{"formula": "TiPtIn", "sg": "P6_3/mmc", "xc": "GGA-PBEsol", "volume [Å³ per atom]": 17.0}
{"formula": "rocksalt titanium nitride", "sg": "Fm-3m", "case": "under biaxial strain of -1.2% in the (111) plane", "xc": "HSE", "volume [Å³ per atom]": 9.2, "experiment": "unstrained TiN (Fm-3m): volume = 9.49 Å³/atom (diffraction)"}
{"formula": "Sr2AuSb", "sg": "I4/mmm", "xc": "LDA", "volume [Å³ per atom]": 28.4}
{"formula": "ZrAuIn", "sg": "P63/mmc", "xc": "MS0", "volume [Å³ per atom]": 20.1}